DFT results

[phonons at Γ and the response to a field (r²SCAN)] La₂CdO₄ in Fd3̄m: static permittivity, as AMSET was given it = 20.4, polar phonon's effective energy = 58 meV
[r²SCAN] ZrSnGe in Cmcm: density = 7.46 g/cm³, energy above competing phases = 155 meV/atom, cohesive energy = 4.70 eV/atom, states at Fermi level = 0.30 per eV per atom
[strained cells' stresses (r²SCAN+rVV10)] ordered Mg₀.₇₅Zn₀.₂₅S in Pmn2₁, temperature: 900, bands: hse06, carriers: electrons, doping: 19: longitudinal modulus, as AMSET was given it = 95 GPa
[HSE] SiSe₂ (silicon diselenide) in I4̄2d: calculated band gap = 3.40 eV [experimental value: SiSe2 (phase not stated): band gap = 2.4 eV]
[r²SCAN, at 300 K with vibrations] ZrGeSi in Cmcm: volume at 300 K with vibrations by r2SCAN = 17.69 Å³ per atom
[Boltzmann equation in r²SCAN+rVV10] PrZnSbO in P4/nmm: share of the lattice thermal conductivity that is tunnelling between modes at 300 K by the Boltzmann equation in r2SCAN = 3.20 %, ratio of the best direction's lattice thermal conductivity to the worst's at 300 K by the Boltzmann equation in r2SCAN = 2.21, lattice thermal conductivity in its worst direction at 300 K by the Boltzmann equation in r2SCAN = 2.14 W/(m K), mean width of the phonons, as a share of their frequency, at 300 K by the Boltzmann equation in r2SCAN = 2.19 %, mean lattice thermal conductivity in r2SCAN with dispersion forces at 300 K = 3.87 W/(m K)
[HSE] Tl₃In₅Se₈ in P422: calculated band gap = 0.85 eV
[r²SCAN+rVV10] Ba₂PdO₃ in Immm: volume = 17.2 Å³ per atom [experimental value: volume = 17.39 Å³/atom (diffraction)]
[r²SCAN, for the best-conducting or the mean polarisation] CaTaB4 in Pbam (remark: above a zero of ε1 at 0.74 eV that is too damped to count): energy of the lowest plasmon for the best-conducting or the mean polarisation = 18.72 eV
[r²SCAN] HgBeS2 in I-42d: lattice thermal conductivity along a at 300 K by the Boltzmann equation in r2SCAN = 2.16 W/(m K), lattice thermal conductivity along b at 300 K by the Boltzmann equation in r2SCAN = 2.16 W/(m K), lattice thermal conductivity along c at 300 K by the Boltzmann equation in r2SCAN = 1.81 W/(m K), free path beyond which half of the heat is carried at 300 K by the Boltzmann equation in r2SCAN = 17.2 nm, mean lattice thermal conductivity with one isotope of each element at 300 K by the Boltzmann equation in r2SCAN = 2.05 W/(m K), share of the heat-carrying phonons' scattering that is by four-phonon collisions at 300 K by the Boltzmann equation in r2SCAN = 25.3 %
[strained cells' levels (r²SCAN, without spin-orbit coupling)] Sr₅Cu₂O₈ in I4/mmm: electrons' deformation potential = 1.5 eV
[AMSET without the carriers' screening of phonons (r²SCAN's bands fitted to HSE06's, with spin-orbit coupling)] Sr₃SbBO₃ in P6₃/mmc: share of polar phonons in the pure crystal's scattering of holes at 900 K = 93 %, ratio of the best axis's peak power factor with holes at 900 K by AMSET to the worst axis's at that doping = 1.7, peak power factor with holes at 900 K by AMSET along the best axis = 4.6 μW/(cm K²), conductivity with 10¹⁹ holes per cm³ at 900 K by AMSET = 1 S/cm, mobility with 10¹⁹ holes per cm³ at 900 K by AMSET = 1 cm²/(V s)
[r²SCAN+rVV10] GeSb₂Se₄ in R3m: density = 5.78 g/cm³, energy above competing phases = 45 meV/atom, cohesive energy = 3.15 eV/atom
[r²SCAN, of the electrons alone, at long wavelengths] Na₃InO₃ in P2₁/c: birefringence = 0.027, refractive index = 1.782
[r²SCAN+U] La₃FeO₆ in Cmc2₁: largest longitudinal piezoelectric strain coefficient = 1.7 pC/N, largest longitudinal piezoelectric stress coefficient = 0.09 C/m², largest transverse coefficient e31,f of a clamped film = 0.33 C/m², hydrostatic piezoelectric coefficient = 1.6 pC/N, least principal strain coefficient in a field along the polar axis = -1.0 pC/N, largest piezoelectric shear coefficient = 4.5 pC/N
[Boltzmann equation in PET-MAD, on a structure that the potential relaxed and DFT didn't] MgTi₂O₅ (magnesium dititanate) in Cmcm, temperature: 300: mean lattice thermal conductivity at 300 K by the Boltzmann equation in a learned potential = 8.01 W/(m K), lattice thermal conductivity in its best direction at 300 K by the Boltzmann equation in a learned potential = 9.73 W/(m K), lattice thermal conductivity in its worst direction at 300 K by the Boltzmann equation in a learned potential = 6.66 W/(m K), ratio of the best direction's lattice thermal conductivity to the worst's at 300 K by the Boltzmann equation in a learned potential = 1.46, mean lattice thermal conductivity with one isotope of each element at 300 K by the Boltzmann equation in a learned potential = 8.04 W/(m K), mean width of the phonons, as a share of their frequency, at 300 K by the Boltzmann equation in a learned potential = 3.48 %
[r²SCAN] ZrSe₂ (zirconium diselenide) in P3̄m1: electron-phonon coupling λ with 0.1 holes per atom in r2SCAN = 0.23, logarithmic mean energy of the phonons that couple with 0.1 holes per atom in r2SCAN = 12.5 meV, superconducting temperature by anisotropic theory with 0.1 holes per atom in r2SCAN = 0.0 K, superconducting temperature with 0.1 holes per atom in r2SCAN = 0.0 K
[r²SCAN] Gd₄Te₇ in P4̄2m: density = 7.42 g/cm³, energy above competing phases = 28 meV/atom, cohesive energy = 4.39 eV/atom, states at Fermi level = 0.13 per eV per atom
[r²SCAN+rVV10] V7Ge in Pm-3: density = 6.74 g/cm³, energy above competing phases = -13 meV/atom, cohesive energy = 5.02 eV/atom, states at Fermi level = 0.87 per eV per atom
[the bands' velocities (r²SCAN, with PBEsol's spin-orbit correction)] Sr3Hg2 in P4/mbm: plasma energy in r2SCAN, with any correction for spin-orbit coupling = 2.34 eV
[r²SCAN+rVV10] Er₆Ga₂Al in Immm: volume = 25.4 Å³ per atom
[r²SCAN] Al₂SiTe in Pna2₁: volume = 26.4 Å³ per atom
[r²SCAN] InSn₃ in I4/mmm: redness a* less yellowness b* = -0.5
[evGW0 from r²SCAN] Ti₄SnO₁₀ in P1̄: least direct gap by evGW0 = 3.90 eV